Computed values

We ran HSE06+D3 on B2ClBr5 (Pm) (remark: without LO-TO splitting) and found that its highest phonon wavenumber at q = 0 (without LO–TO splitting) is 916 1/cm.

When LaIr5Al2 (I4/mmm) is calculated with PBEsol (remark: without LO-TO splitting), the highest phonon wavenumber at q = 0 (without LO–TO splitting) is 370 1/cm.

When GeSb$_{4}$STe$_{6}$ (P$\bar{3}$m1, #164) is calculated with r²SCAN+rVV10 (remark: without LO-TO splitting), the highest phonon wavenumber at q = 0 (without LO–TO splitting) is 218 1/cm.

When Ta$_{3}$Ag (Pm$\bar{3}$n, #223) is calculated with r2SCAN (remark: without LO-TO splitting), the highest phonon wavenumber at q = 0 (without LO–TO splitting) is 227 1/cm.

When TiW3Si8 (Pmmm) is calculated with PBEsol (remark: without LO-TO splitting), the highest phonon wavenumber at q = 0 (without LO–TO splitting) is 436 1/cm.

When Zr$_{4}$CuZn (P4/mmm, #123) is calculated with HSE06 (remark: without LO-TO splitting), the highest phonon wavenumber at q = 0 (without LO–TO splitting) is 208 1/cm.

When epsilon-titanium monoxide (ε$_{biax}$ = +4.5% in the (0001) plane) is calculated with HSE12 (remark: without LO-TO splitting), the highest phonon wavenumber at q = 0 (without LO–TO splitting) is 549 1/cm.

In experiments on Cd0.5Hg0.5C2N2S2 (I-4), the highest zone-centre phonon is 2120 cm⁻¹ (FTIR absorption). When ordered Cd$_{0.5}$Hg$_{0.5}$C$_{2}$N$_{2}$S$_{2}$ (I$\bar{4}$, #82) is calculated with r2SCAN (remark: without LO-TO splitting), the highest phonon wavenumber at q = 0 (without LO–TO splitting) is 2202 1/cm.

We ran HSE12 on BaZnSi (P$\bar{6}$m2, #187) (remark: without LO-TO splitting) and found that its highest phonon wavenumber at q = 0 (without LO–TO splitting) is 265 1/cm.

We ran HSE06 on ScZn$_{2}$ (P6/mmm, #191) (ε$_{biax}$ = -1% in the (0001) plane) (remark: without LO-TO splitting) and found that its highest phonon wavenumber at q = 0 (without LO–TO splitting) is 227 1/cm.

When MnPb4 (Im-3m) is calculated with LDA (remark: without LO-TO splitting), the highest phonon wavenumber at q = 0 (without LO–TO splitting) is 180 1/cm.

We ran r2SCAN on TiTaCu (P4/nmm, #129) (at 3 GPa) (remark: without LO-TO splitting) and found that its highest phonon wavenumber at q = 0 (without LO–TO splitting) is 267 1/cm.